HfWN2 (P-6m2) was studied in GGA-PBEsol, where its a-axis lattice constant equals 2.918 Å, its c-axis length equals 5.847 Å, its D_calc equals 15.03 g/cm3 and its mean nearest-neighbor separation equals 2.189 Å.

When BeSe (sphalerite, F-43m) at ambient pressure is measured, a = 5.13 Å and the density is 4.315 g/cm³. Within GGA-PBEsol, zinc-blende BeSe (F-43m) (at 8 GPa) is found to have an a-axis lattice constant of 4.986 Å, a D_calc of 4.714 g/cm3, a mean nearest-neighbor separation of 2.159 Å, a shortest Se nearest-neighbour distance of 2.159 Å, a longest Se–neighbour distance in the first coordination sphere of 2.159 Å and a ΔV/V of -8.132 %.

Experiment gives CoSi (P213) a = 4.444 Å (B20) and a density of 6.58 g/cm³. Within GGA-PBEsol, FeSi-type CoSi is found to have an a-axis lattice constant of 4.386 Å, a D_calc of 6.849 g/cm3, a mean nearest-neighbor separation of 2.298 Å, a shortest Co nearest-neighbour distance of 2.298 Å and a longest Co–neighbour distance in the first coordination sphere of 2.698 Å.

When HfN (Fm-3m) at ambient pressure is measured, a = 4.525 Å. When HfN (cubic, Fm-3m) at ambient pressure is measured, the density is 13.9 g/cm³. rock-salt HfN (at p = 12 GPa) was studied in GGA-PBEsol, where its a-axis lattice constant equals 4.434 Å, its D_calc equals 14.67 g/cm3, its mean nearest-neighbor separation equals 2.217 Å, its shortest N nearest-neighbour distance equals 2.217 Å, its longest N–neighbour distance in the first coordination sphere equals 2.217 Å and its ΔV/V equals -3.711 %.

trigonal MgZnSe2 (P3m1, no. 156) was studied in GGA-PBEsol, where its a-axis lattice constant equals 4.085 Å, its c-axis length equals 6.712 Å, its D_calc equals 4.238 g/cm3 and its mean nearest-neighbor separation equals 2.475 Å.

When Na2O (antifluorite, Fm-3m) at ambient pressure is measured, a = 5.561 Å. When Na2O (fluorite, Fm-3m) at ambient pressure is measured, the density is 2.39 g/cm³ (X-ray). Within GGA-PBEsol, antifluorite Na2O (at p = 7.5 GPa) is found to have an a-axis lattice constant of 5.315 Å, a D_calc of 2.741 g/cm3, a mean nearest-neighbor separation of 2.302 Å, a shortest Na nearest-neighbour distance of 2.302 Å, a longest Na–neighbour distance in the first coordination sphere of 2.302 Å and a ΔV/V of -11.15 %.

Experimentally, Li2PtGa (F-43m) has a = 6.069 Å (diffraction). Within GGA-PBEsol, Li2PtGa (F-43m) is found to have an a-axis lattice constant of 5.988 Å, a D_calc of 8.621 g/cm3 and a mean nearest-neighbor separation of 2.593 Å.

Measurements on FeS2 (Pa-3) at ambient pressure find a density of 5 g/cm³ (298 K). Measurements on FeS2 (pyrite, Pa-3) at ambient pressure find a = 5.415 Å. Within GGA-PBEsol, pyrite FeS2 (Pa-3) (at 5 GPa) is found to have an a-axis lattice constant of 5.283 Å, a D_calc of 5.405 g/cm3, a mean nearest-neighbor separation of 2.174 Å, a shortest Fe nearest-neighbour distance of 2.202 Å, a longest Fe–neighbour distance in the first coordination sphere of 2.202 Å and a ΔV/V of -2.548 %.

When Ta2C (P-3m1) is measured, a = 3.106, c = 4.946 Å (293 K, diffraction) and the density is 15 g/cm³. alpha-Ta2C (P-3m1) was studied in GGA-PBEsol, where its a-axis lattice constant equals 3.097 Å, its c-axis length equals 4.923 Å, its D_calc equals 15.18 g/cm3, its mean nearest-neighbor separation equals 2.179 Å, its shortest C nearest-neighbour distance equals 2.179 Å and its longest C–neighbour distance in the first coordination sphere equals 2.179 Å.

As measured, ZnIn2Se4 (I-4) has a = 5.69, c = 11.4 Å (defect chalcopyrite, 298 K) and a density of 5.36 g/cm³ (direct experimental density, not x-ray). defect chalcopyrite ZnIn2Se4 was studied in GGA-PBEsol, where its a-axis lattice constant equals 5.678 Å, its c-axis length equals 11.51 Å, its D_calc equals 5.469 g/cm3, its mean nearest-neighbor separation equals 2.503 Å and its average distance from In to its 4 nearest neighbors equals 2.605 Å.

As measured, Cs2PtC2 (P-3m1) has a = 5.63, c = 5.229 Å (diffraction). trigonal Cs2PtC2 (P-3m1, no. 164) was studied in GGA-PBEsol, where its a-axis lattice constant equals 5.599 Å, its c-axis length equals 5.198 Å, its D_calc equals 5.707 g/cm3 and its mean nearest-neighbor separation equals 2.214 Å.

When unstrained BAs (zincblende, F-43m) is measured, a = 4.783 Å (single crystal) and the density is 5.22 g/cm³ (300 K). cubic BAs (F-43m, no. 216) (uniaxially strained by +3% along [111]) was studied in GGA-PBEsol, where its a-axis lattice constant equals 4.808 Å, its D_calc equals 5.127 g/cm3, its mean nearest-neighbor separation equals 2.072 Å, its shortest B nearest-neighbour distance equals 2.072 Å, its longest B–neighbour distance in the first coordination sphere equals 2.113 Å and its average lateral strain equals -0.275 %.

Experiment gives ZnO (P63mc) a = 3.25, c = 5.21 Å and a density of 5.6 g/cm³ (zincite, synthetic). wurtzite ZnO (P63mc) was studied in GGA-PBEsol, where its a-axis lattice constant equals 3.231 Å, its c-axis length equals 5.216 Å, its D_calc equals 5.730 g/cm3, its mean nearest-neighbor separation equals 1.970 Å, its shortest Zn nearest-neighbour distance equals 1.970 Å and its longest Zn–neighbour distance in the first coordination sphere equals 1.977 Å.

Within GGA-PBEsol, tetragonal GaBP2 (P-4m2, no. 115) (biaxially strained by +1% in the (001) plane) is found to have an a-axis lattice constant of 3.507 Å, a c-axis length of 5.102 Å, a D_calc of 3.770 g/cm3, a mean nearest-neighbor separation of 2.114 Å, a shortest B nearest-neighbour distance of 2.053 Å and a longest B–neighbour distance in the first coordination sphere of 2.053 Å.

tetragonal InGaN2 (P-4m2, no. 115) (uniaxially strained by -1.2% along [001]) was studied in GGA-PBEsol, where its a-axis lattice constant equals 3.350 Å, its c-axis length equals 4.719 Å, its D_calc equals 6.665 g/cm3, its mean nearest-neighbor separation equals 2.012 Å, its shortest Ga nearest-neighbour distance equals 1.972 Å and its longest Ga–neighbour distance in the first coordination sphere equals 1.972 Å.

In experiments on BaSe (cubic, Fm-3m) at ambient pressure, a = 6.6 Å (298 K) and the density is 5.02 g/cm³ (298 K). Within GGA-PBEsol, rock-salt BaSe (Fm-3m) (at 1 GPa) is found to have an a-axis lattice constant of 6.506 Å, a D_calc of 5.217 g/cm3, a mean nearest-neighbor separation of 3.253 Å, a shortest Se nearest-neighbour distance of 3.253 Å, a longest Se–neighbour distance in the first coordination sphere of 3.253 Å and a ΔV/V of -2.324 %.

Experiment gives TiN (Fm-3m) at ambient pressure a = 4.23 Å. Experiment gives TiN (face-centred cubic, Fm-3m) at ambient pressure a density of 5.43 g/cm³. Within GGA-PBEsol, rock-salt TiN (Fm-3m, no. 225) (at p = 5 GPa) is found to have an a-axis lattice constant of 4.182 Å, a D_calc of 5.619 g/cm3, a mean nearest-neighbor separation of 2.091 Å, a shortest N nearest-neighbour distance of 2.091 Å, a longest N–neighbour distance in the first coordination sphere of 2.091 Å and a ΔV/V of -1.596 %.

As measured, Li (Im-3m) at ambient pressure has a density of 0.534 g/cm³ (at STP). As measured, Li (bcc, Im-3m) at ambient pressure has a = 3.51 Å (298 K). Within GGA-PBEsol, Li (Im-3m) (at 2 GPa) is found to have an a-axis lattice constant of 3.291 Å, a D_calc of 0.647 g/cm3, a mean nearest-neighbor separation of 2.850 Å, a shortest Li nearest-neighbour distance of 2.850 Å, a longest Li–neighbour distance in the first coordination sphere of 2.850 Å and a ΔV/V of -11.39 %.

Experiment gives LiPN2 (I-42d) a = 4.575, c = 7.118 Å (quoted from Schnick and Luecke). Within GGA-PBEsol, chalcopyrite-type LiPN2 is found to have an a-axis lattice constant of 4.531 Å, a c-axis length of 7.258 Å, a D_calc of 2.938 g/cm3 and a mean nearest-neighbor separation of 1.754 Å.

In the lab, unstrained TiB2 (AlB2 type, P6/mmm) shows a density of 4.52 g/cm³ (X-ray density). In the lab, unstrained TiB2 (hexagonal, P6/mmm) shows a = 3.028 Å. AlB2-type TiB2 (P6/mmm, no. 191) (biaxially strained by -4.5% in the (0001) plane) was studied in GGA-PBEsol, where its a-axis lattice constant equals 2.882 Å, its c-axis length equals 3.255 Å, its D_calc equals 4.930 g/cm3, its mean nearest-neighbor separation equals 1.885 Å, its shortest B nearest-neighbour distance equals 1.664 Å and its longest B–neighbour distance in the first coordination sphere equals 1.664 Å.

rhombohedral InBNP (R3m, no. 160) was studied in GGA-PBEsol, where its a-axis lattice constant equals 3.359 Å, its c-axis length equals 16.87 Å, its D_calc equals 5.155 g/cm3 and its mean nearest-neighbor separation equals 1.810 Å.

In the lab, AgI (P63mc) shows a = 4.599, c = 7.524 Å (wurtzite, 298 K) and a density of 5.684 g/cm³ (iodargyrite). beta-AgI (P6_3mc, no. 186) was studied in GGA-PBEsol, where its a-axis lattice constant equals 4.557 Å, its c-axis length equals 7.450 Å, its D_calc equals 5.819 g/cm3 and its mean nearest-neighbor separation equals 2.791 Å.

Within GGA-PBEsol, YTl (R-3m) is found to have an a-axis lattice constant of 5.278 Å, a c-axis length of 6.469 Å, a D_calc of 9.362 g/cm3, a mean nearest-neighbor separation of 3.232 Å and an average distance from Tl to its 8 nearest neighbors of 3.233 Å.

Measurements on La2O3 (P-3m1) find a = 3.937, c = 6.13 Å (hexagonal) and a density of 6.51 g/cm³ (hexagonal, X-ray). A-type La2O3 was studied in GGA-PBEsol, where its a-axis lattice constant equals 3.910 Å, its c-axis length equals 6.045 Å, its D_calc equals 6.760 g/cm3 and its mean nearest-neighbor separation equals 2.421 Å.

As measured, unstrained Sn (grey tin, Fd-3m) has a density of 5.75 g/cm³ (293 K). As measured, unstrained Sn (α, Fd-3m) has a = 6.46 Å. α-Sn (uniaxially strained by -2% along [111]) was studied in GGA-PBEsol, where its a-axis lattice constant equals 6.521 Å, its D_calc equals 5.691 g/cm3, its mean nearest-neighbor separation equals 2.812 Å, its shortest Sn nearest-neighbour distance equals 2.812 Å, its longest Sn–neighbour distance in the first coordination sphere equals 2.828 Å and its average lateral strain equals 0.528 %.

Experimentally, SrAl2Si2 (P-3m1) has a = 4.19, c = 7.429 Å (trigonal CaAl2Si2-type, powder XRD). trigonal SrAl2Si2 (P-3m1, no. 164) was studied in GGA-PBEsol, where its a-axis lattice constant equals 4.173 Å, its c-axis length equals 7.321 Å, its D_calc equals 2.974 g/cm3 and its mean nearest-neighbor separation equals 2.641 Å.

When MgCuSn (F-43m) is measured, a = 6.224 Å (diffraction). Within GGA-PBEsol, cubic MgCuSn (F-43m, no. 216) is found to have an a-axis lattice constant of 6.156 Å, a D_calc of 5.882 g/cm3 and a mean nearest-neighbor separation of 2.665 Å.

In the lab, AlPO4 (phase not stated) shows a density of 2.56 g/cm³ (296 K). tetragonal AlPO4 (I-4, no. 82) was studied in GGA-PBEsol, where its a-axis lattice constant equals 5.022 Å, its c-axis length equals 7.426 Å, its D_calc equals 2.163 g/cm3 and its mean nearest-neighbor separation equals 1.579 Å.

zinc-blende SiGe (at p = 1 GPa) was studied in GGA-PBEsol, where its a-axis lattice constant equals 5.535 Å, its D_calc equals 3.945 g/cm3, its mean nearest-neighbor separation equals 2.397 Å, its shortest Si nearest-neighbour distance equals 2.397 Å, its longest Si–neighbour distance in the first coordination sphere equals 2.397 Å and its ΔV/V equals -1.179 %.

When Sc (P63/mmc) at ambient pressure is measured, the density is 3 g/cm³ (298 K). When Sc (hexagonal close packed, P63/mmc) at ambient pressure is measured, a = 3.309, c = 5.268 Å (298 K, average of several determinations). Within GGA-PBEsol, hcp Sc (P63/mmc) (at 4.5 GPa) is found to have an a-axis lattice constant of 3.206 Å, a c-axis length of 4.958 Å, a D_calc of 3.383 g/cm3, a mean nearest-neighbor separation of 3.094 Å, a shortest Sc nearest-neighbour distance of 3.094 Å and a longest Sc–neighbour distance in the first coordination sphere of 3.206 Å.

Measurements on unstrained MgAl2C2 (P-3m1) find a = 3.368 Å. T2-MgAl2C2 (uniaxially strained by +1% along [11-20]) was studied in GGA-PBEsol, where its a-axis lattice constant equals 3.374 Å, its c-axis length equals 5.765 Å, its D_calc equals 2.969 g/cm3, its mean nearest-neighbor separation equals 2.097 Å, its shortest Mg nearest-neighbour distance equals 2.465 Å and its longest Mg–neighbour distance in the first coordination sphere equals 2.813 Å.

When LaP (Fm-3m) is measured, a = 6.02 Å (cubic) and the density is 5.18 g/cm³ (cubic, theoretical density). Within r²SCAN, rock-salt LaP (Fm-3m) is found to have an a-axis lattice constant of 6.071 Å, a D_calc of 5.042 g/cm3 and a mean nearest-neighbor separation of 3.036 Å.